Computed values

Crystal  Space group  System  Method  Remark  Result  lab value
WSTe  -  sheet  PBE  doubtful  electron affinity 3.0 eV  -
IPTi2  P-6m2  -  PBE  -  volume 19 Å³/atom  -
CeCl6La  P-6  -  rSCAN  -  largest spin moment on one atom 0.980 μB  -
Cd2HfPd2TiZn2  Pmm2  1 + 1 superlattice  PBE  doubtful: it includes the strain energy of another functional's geometry  energy of formation -0.2 eV/atom  -
MoSSe2TeW  P3m1  1 + 1 superlattice  GW (G0W0@PBE)  -  calculated band gap 0.9 eV  -
SSnTe  -  nanosheet, two layers, parallel, Te over S  optB86b-vdW  -  density of states within about 0.2 eV of the Fermi level 0.436 states/eV per atom; binding energy of the two layers 0.246 J/m²  -
TiMoSe4  P-6m2  -  LDA  doubtful: it includes the strain energy of another functional's geometry  energy of formation -0.9 eV/atom  -
CoNiSSe  P3m1  3 + 3 superlattice  PBE  -  volume 14 Å³/atom  -
CdF2  -  nanosheet  PET-MAD-S 1.6+D3(BJ) (machine-learned potential)  -  energy of formation -2.3 eV/atom  -
2H-CuGaO2  -  -  LDA+U  -  volume 11 Å³/atom  CuGaO2 (R-3m): volume = 11.32 Å³/atom (diffraction)
InGa2N3  Imm2  -  PET-MAD-S 1.6 (machine-learned potential)  -  energy of formation -0.5 eV/atom  -
Co4IrPdPt2  P2/m  1 + 1 superlattice  SevenNet-0 (machine-learned potential)  -  bulk modulus 207 GPa  -